Pt₄TiZr₃Si₄ in Pm, #6, (001) in-plane biaxial strain of -1% / DFT (r2SCAN) / maximum distance from Pt to its first-shell neighbors: 3.055 Å / ε⊥ (normal to the (001) plane): 0.736 %
ordered TiGe₀.₂₅Si₁.₇₅ in C2, #5, +3% [001] uniaxial strain, lateral dimensions fixed / DFT (r2SCAN) / strain energy: 11.15 meV/atom / uniaxial stress (tension positive): 8.389 GPa
hcp Mg in P63/mmc / DFT (PBEsol) / volume: 22 Å³/atom; vs experiment: volume = 23.24 Å³/atom (diffraction)
SnTl₂GeCl₆ in P4/mmm, #123 / PET-MAD-S 1.6 (machine-learned potential) / E_f: -1.0 eV/atom